compound; symmetry; system; functional; remark; result; observed
ordered In2S2Te0.5Se0.5; Imm2; -; MACE-MPA-0+D3(BJ) (machine-learned potential); -; frequency of the lowest Γ-point optical mode (negative values denote imaginary frequencies) 30.34 cm⁻¹; -
ZnRu2W; Fm-3m; pressure: 10 GPa; SCAN; -; D(E) averaged from about 0.2 eV below to about 0.2 eV above EF 0.106 states/eV per atom; -
Bi3SbSe4Te2; Cm; -; r2SCAN+D3(BJ); -; atomic volume 30.4 A^3/atom; -
YCaSeS; R3m; -; r2SCAN+rVV10; -; atomic volume 23.0 A^3/atom; -
Bi5Y3O4; C2; at the lattice parameters of Y3Sc5O4; HSE; -; calculated VBM–CBM gap 0.00 eV; -
ordered Hg0.75Zn0.25Se0.5Te0.5; R3m; -; GGA-PBEsol; -; atomic volume 30.0 A^3/atom; -
AgCoP; P4/nmm; -; DFT-LDA; -; magnetic moment per atom 0.00 μB per atom; -
SnHgSe; Cmme; pressure: 6 GPa; AM05; -; D(E) averaged from about 0.2 eV below to about 0.2 eV above EF 0.144 states/eV per atom; -
CaMgSe2; P4/mmm; -; TASK; -; CBM effective mass 0.34 m_e; -
HfSrSe3; P-1; -; GGA-PBEsol; -; atomic volume 26.8 A^3/atom; -
Au2RbPTe4; I222; -; r2SCAN-L; -; E_f -0.26 eV/atom; -
GaPt; Pm-3m; -; HSE; -; calculated VBM–CBM gap 0.00 eV; GaPt (B20, P213): band gap = 0 eV (a metal, no gap)
cubic ZnSe; -; +1.5% strain applied along the [001] axis; DFT-LDA; -; atomic volume 21.8 A^3/atom; unstrained ZnSe (F-43m): volume = 22.76 Å³/atom (diffraction)
LuYCs2S4; P-3m1; -; PET-MAD-S 1.6+D3(BJ) (machine-learned potential); -; E_f -2.24 eV/atom; -
NiMoTi2; P4/mmm; -; PET-OMat-S (machine-learned potential); -; "GH 39.87 GPa; VRH-averaged elastic modulus E 110.3 GPa; C11 235.8 GPa; C12 155.2 GPa; C13 92.18 GPa; C33 265.3 GPa"; -
Ga2Pd4ZrSc; P-6m2; -; MACE-MPA-0 (machine-learned potential); -; bulk modulus B 126 GPa; -
Sn5Ge4Si3; P3m1; -; GGA-PBEsol; -; E_f 0.13 eV/atom; -
PdV; P4/mmm; -; DFT-LDA; -; Debye characteristic temperature from elastic data 473.5 K; -
ordered Sc3Si0.5Ge0.5C; Fm-3m; (001) in-plane biaxial strain of +1.6%; r²SCAN; without LO-TO splitting; ω_max(Γ) 605 cm⁻¹; -
Si; C2/m; (001) in-plane biaxial strain of +1.5%; PET-OMAD-S (machine-learned potential); -; "E_strain 4.156 meV per atom; avg. in-plane stress (+ = tension) 2.094 GPa"; -
Hf2Sc2O7; C2/m; -; r²SCAN; doubtful; CBM effective mass 1.96 m_e; -
orthorhombic MoB; -; (001) in-plane biaxial strain of +0.8%; MACE-MPA-0 (machine-learned potential); -; atomic volume 10.5 A^3/atom; unstrained MoB (I41/amd): volume = 10.23 Å³/atom (diffraction)
SnHfScN; P-3m1; -; HSE12+SOC; -; calculated VBM–CBM gap 0.00 eV; -
Cu3W; P63/mmc; -; vdW-DF2; doubtful: it includes the strain energy of another functional's geometry; E_f 0.52 eV/atom; -
WAlS4; C2/m; -; vdW-DF3-opt2; -; calculated VBM–CBM gap 0.00 eV; -
BiBa2KO; P4/mmm; -; GGA-PBEsol; without LO-TO splitting; ω_max(Γ) 270 cm⁻¹; -
Y3LaBa3O9; R3; -; r²SCAN; -; "density 5.614 g/cc; avg. NN distance rNN 2.319 Å; a 6.129 Å; lattice parameter c 26.23 Å; Y–neighbour distance averaged over the 6 closest atoms 2.298 Å; La–neighbour distance averaged over the 6 closest atoms 2.425 Å"; -
TaTi2Si6; C222; -; PET-OMAD-S (machine-learned potential); without LO-TO splitting; ω_max(Γ) 389 cm⁻¹; -
Sn2LaKO6; Imm2; -; r²SCAN; -; CBM effective mass 0.38 m_e; -
TiAg; P-3m1; 2 + 2 superlattice; GGA-PBEsol; -; c-axis resistivity scaling figure of merit (ρ0λ) 15.76 10⁻¹⁶ Ω m²; -
LaLuP2; P4/mmm; -; HSE; -; bulk modulus B 82 GPa; -
GaPO4; C2221; -; r²SCAN; -; atomic volume 14.0 A^3/atom; volume = 13.89 Å³/atom (diffraction)